Q: What does SevenNet-l3i5+D3(BJ) (machine-learned potential) give for HfSiC2 (P3m1) (ε_biax = -0.8% in the (0001) plane)?
A: The volume is 13 Å³/atom.

Measurements on unstrained RuO2 (P42/mnm) find a band gap of 0 eV (a metal, no gap).
Task: estimate the PW91 result for ruthenium dioxide (P42/mnm) (ε_biax = +2% in the (001) plane).
Answer: calculated band gap 0.0 eV

Q: What does GFN1-xTB (tight binding) give for SnSi7 (R3m)?
A: The volume is 23 Å³/atom.

Q: What does r2SCAN meta-GGA give for CsCl-type RuTi?
A: The electron-phonon coupling constant λ is 0.129 and the electrons' mean free path at 300 K is 37.09 nm.

Q: What does optB88-vdW give for MgZn2SSe2 (I-4m2)?
A: The formation energy is -1.0 eV/atom.

When ScAuGe (P63mc) is measured, the volume is 18.34 Å³/atom (diffraction).
Q: What does SevenNet-0 (machine-learned potential) give for ScAuGe (P63mc)?
A: The volume is 19 Å³/atom.

Task: estimate the DFT (PBEsol) result for ordered In0.5Al0.5N (R-3m).
Answer: lattice constant a 3.076 Å, lattice constant c 15.28 Å, density 6.759 g/cm³ and mean distance to the nearest neighbour 2.139 Å

Q: What does DFT (PBEsol) give for zinc-blende Si0.5Ge0.5?
A: The density is 3.941 g/cm³, the mean distance to the nearest neighbour is 2.398 Å, the lattice constant a is 5.537 Å and the mean distance from the Si site to its 4 nearest neighbours is 2.398 Å.

Q: What does DFT (PBEsol) give for rock-salt strontium telluride (Fm-3m)?
A: The volume is 36 Å³/atom.

Experiment gives unstrained ZnS (F-43m) a volume of 19.84 Å³/atom (diffraction).
Q: What does DFT (PBE) give for zinc-blende ZnS (F-43m) (+0.75% uniaxial strain along [111])?
A: The volume is 20 Å³/atom.

Task: estimate the DFT-LDA result for GaAlAs2 (R-3m).
Answer: density of states within about 0.2 eV of the Fermi level 0.496 states/eV per atom and mean Fermi velocity 7.526 10⁵ m/s

As measured, unstrained SiC (P63mc) has a volume of 10.34 Å³/atom (diffraction).
Q: What does DFT (PBEsol) give for 2H-silicon carbide (P63mc) (ε_biax = +3% in the (10-10) plane)?
A: The volume is 11 Å³/atom.